Computed values

HSE06@PBE run on (010)-oriented Ga₃As₂Sb surface (Imm2, No. 44), 18.6 Å film finished: calculated smallest direct gap = 1.138 eV
HSE06@PBE run on AlSb (F-43m, No. 216) finished: calculated smallest direct gap = 1.964 eV [measured: smallest direct gap = 2.3 eV (300 K)]
PBE0@PBE run on Bi₂Te₂Se (R-3m, No. 166), two-dimensional crystal, 1 layer finished: calculated smallest direct gap = 2.282 eV [measured: bulk Bi2Te2Se (kawazulite, rhombohedral tetradymite-type, R-3m): band gap = 0.3 eV (single crystal, 295 K, infrared reflectance with Kramers-Kronig analysis)]
LDA run on bulk Janus 3R-MoSSe, two-dimensional crystal, 4 layers (remark: doubtful: the gap is so narrow that the bands may be crossed or inverted) finished: calculated smallest direct gap = 0.392 eV